Calculated properties

We ran LDA on CaCu3Ti4O12 (Im-3) and found that its net spin moment is 0.00 μ_B/atom.
We ran PBEsol on TiSiC2 (#186) and found that its formation enthalpy is -0.10 eV per atom.
We ran PBEsol on Mg4SnSiO8 (P3m1) (remark: doubtful) and found that its direction-averaged hole mass m_h (harmonic mean) is 3.390 m₀.
When MgEu5Sb3 (#193) is calculated with PBE+U, the max. atomic spin moment m_s is 6.820 μ_B.
Measurements on unstrained GaF3 (rhombohedral, R-3c) find a band gap of 9.6 eV. We ran LDA on α-GaF3 (at the lattice parameters of AlF3) and found that its calculated band gap is 5.15 eV.
When ZnAl2GeO6 (#187) (at a pressure of 4.5 GPa) is calculated with r2SCAN+D3(BJ), the N(E) within ~0.2 eV of E_F is 0.074 states/eV per atom.
We ran PBE on LuNiTl4 (#63) and found that its max. atomic spin moment m_s is 0.000 μ_B.
We ran PET-MAD-S 1.6 (machine-learned potential) on GaB3N3P (#25) (remark: doubtful: it includes the strain energy of another functional's geometry) and found that its formation enthalpy is -0.42 eV per atom.
We ran HSEsol on TiTaO4 (#65) and found that its calculated band gap is 0.00 eV.
When a nanosheet of ordered WS0.5Se1.5 is calculated with PBEsol (remark: doubtful), the VBM depth below vacuum is 5.43 eV.
We ran mBJ on MgCdZnO3 (#4) (-3% (001) biaxial strain) and found that its calculated minimum direct band gap is 2.699 eV.
We ran SCAN on TiMoC (#160) and found that its calculated band gap is 0.00 eV.
We ran SevenNet-0 (machine-learned potential) on ordered ZnSe0.6Te0.4 (#44) (+2% [001] uniaxial strain, lateral dimensions fixed) and found that its elastic strain energy is 2.088 meV atom⁻¹ and its stress along the uniaxial loading direction (positive for tension) is 1.279 GPa.
We ran PBE on YCuZn (#44) and found that its mean atomic volume is 19.1 A^3/atom.
When Sc2InN3 (P-3m1) is calculated with PBEsol, the isotropic shear modulus μ (Hill approximation) is 126.0 GPa, the Hill-averaged Young's modulus is 312.2 GPa, the c11 is 398.2 GPa, the c12 is 109.4 GPa and the c13 is 99.32 GPa.
Measurements on GeSb2Te4 (R-3m) find a formation enthalpy of -79.14 kJ/mol (layered tetradymite-like, 298 K, silver-saturated, extrapolated from 455-505 K, EMF of galvanic cells). We ran LDA on hexagonal GeSb2Te4 (R-3m) and found that its formation enthalpy is 0.00 eV per atom.
We ran PBE on Bi2MnFeO6 (#123) and found that its mean atomic volume is 11.6 A^3/atom.
In the lab, unstrained LaIrSi3 (I4mm) shows a = 4.278, c = 9.83 Å (diffraction). We ran r2SCAN on LaIrSi3 (#107) (-1% (001) biaxial strain) and found that its a is 4.244 Å, its lattice parameter c is 9.943 Å, its D_calc is 7.702 g/cm3, its average nearest-neighbor distance is 2.531 Å, its shortest Ir–neighbor distance in the first coordination shell is 2.382 Å and its longest Ir–X distance (X = first-shell neighbor) is 2.389 Å.
We ran LDA on K2TeBrF6 (Fm-3m) and found that its mean atomic volume is 21.3 A^3/atom.
When Y3LuSi6N8O6 (#8) is calculated with r2SCAN (remark: doubtful: it includes the strain energy of another functional's geometry), the formation enthalpy is -2.37 eV per atom.
Experiment gives CaTiN2 (Pmmn) a volume of 13.41 Å³/atom (293 K, diffraction). When CaTiN2 (P-6m2) is calculated with PBE, the mean atomic volume is 13.9 A^3/atom.
Experimentally, unstrained BaMg2Bi2 (Al2CaSi2 type, P-3m1) has a = 4.86, c = 8.22 Å (X-ray diffraction) and a density of 5.95 g/cm³ (X-ray density). When BaMg2Bi2 (#164) (-1.5% (0001) biaxial strain) is calculated with PBE, the a is 4.845 Å, the lattice parameter c is 8.408 Å, the D_calc is 5.866 g/cm3, the average nearest-neighbor distance is 3.082 Å, the shortest Ba–neighbor distance in the first coordination shell is 3.577 Å and the longest Ba–X distance (X = first-shell neighbor) is 3.577 Å.
When ordered SrZr0.5Ti0.5O3 (#87) is calculated with PET-OMAD-S (machine-learned potential), the mean atomic volume is 12.7 A^3/atom.
When purple gold (Al2Au) is calculated with PET-OMat-S (machine-learned potential) (remark: without LO-TO splitting), the highest Γ-point phonon frequency is 231 cm^-1.
We ran SevenNet-0 (machine-learned potential) on SrBaDySbO6 (#216) and found that its formation enthalpy is -2.71 eV per atom.
When CrF2 (P21/c) is calculated with r2SCAN+rVV10 (remark: without LO-TO splitting), the highest Γ-point phonon frequency is 522 cm^-1.
When InBSb2 (#156) is calculated with PET-OMat-S (machine-learned potential), the mean atomic volume is 25.9 A^3/atom.
We ran MACE-MPA-0 (machine-learned potential) on ordered Hf0.5Ti0.5Si (#11) (-2.4% [001] uniaxial strain) and found that its mean atomic volume is 15.9 A^3/atom.
We ran LDA on ScGa3C3 (#187) (remark: without LO-TO splitting) and found that its highest Γ-point phonon frequency is 626 cm^-1.
We ran PBEsol on IrNi3Ge2Si2 (#6) (+3% (100) biaxial strain) and found that its N(E) within ~0.2 eV of E_F is 0.339 states/eV per atom, its elastic strain energy is 16.44 meV atom⁻¹ and its mean in-plane stress σ_∥ (positive = tensile) is 6.502 GPa.
We ran PET-OMat-S (machine-learned potential) on Li16TaNbP8O (R3) (+1% biaxial strain in the (0001) plane) and found that its mean atomic volume is 16.3 A^3/atom.
We ran SevenNet-0 (machine-learned potential) on TiCrCo2Sb2 (#160) (+0.5% [11-20] uniaxial strain) and found that its mean atomic volume is 17.1 A^3/atom.